Computed values

Within r2SCAN, CdTeSe₂ [C2/m, no. 12] is found to have an a-axis length of 7.564 Å, a b-axis lattice constant of 3.997 Å, a c-axis length of 7.924 Å, a mass density of 6.222 g/cm^3, a mean nearest-neighbour distance of 2.708 Å and an angle β between the conventional lattice vectors a and c of 117.6 degrees. Within r2SCAN, GaCuSrN [P4/nmm, no. 129] is found to have an a-axis length of 3.781 Å, a c-axis length of 9.599 Å, a mass density of 5.685 g/cm^3, a mean nearest-neighbour distance of 2.186 Å and a mean nearest-neighbour (NN) separation for gallium of 1.828 Å. Within r2SCAN, InS [Pnnm] is found to have an a-axis length of 4.709 Å, a b-axis lattice constant of 10.65 Å, a c-axis length of 3.962 Å, a mass density of 4.909 g/cm^3, a mean nearest-neighbour distance of 2.524 Å and an average distance from S to its 3 nearest neighbors of 2.547 Å. Experimentally, it has a = 4.451, b = 10.65, c = 3.946 Å (orthorhombic, single crystal, 275 K, single-crystal X-ray diffraction, on the paper's own axes) and a density of 5.2 g/cm³ (orthorhombic, 298 K). Within r2SCAN, MgAgSr₂ [P2₁/m, no. 11] is found to have an a-axis length of 6.721 Å, a b-axis lattice constant of 4.715 Å, a c-axis length of 9.517 Å, a mass density of 3.588 g/cm^3, a mean nearest-neighbour distance of 3.149 Å and an angle β between the conventional lattice vectors a and c of 109.3 degrees. MgPbP2 [I-42d] was studied in HSE06, where its a-axis length equals 5.952 Å, its c-axis length equals 11.84 Å, its mass density equals 4.649 g/cm^3, its mean nearest-neighbour distance equals 2.559 Å and its average distance from Mg to its 4 nearest neighbors equals 2.546 Å. Within r2SCAN, InAuHf [F4̄3m, no. 216] is found to have an a-axis length of 6.422 Å, a mass density of 12.29 g/cm^3, a mean nearest-neighbour distance of 2.781 Å and an average distance from In to its 4 nearest neighbors of 2.781 Å. Within r2SCAN, Ta₂ZrHfGe₂ [I4mm, no. 107] is found to have an a-axis length of 3.864 Å, a c-axis length of 14.80 Å, a mass density of 11.67 g/cm^3, a mean nearest-neighbour distance of 2.768 Å and an average distance from Hf to its 5 nearest neighbors of 2.798 Å. Within HSE06, BiHgSrNa [F4̄3m, no. 216] is found to have an a-axis length of 7.920 Å, a mass density of 6.956 g/cm^3, a mean nearest-neighbour distance of 3.429 Å and an average distance from Hg to its 8 nearest neighbors of 3.429 Å.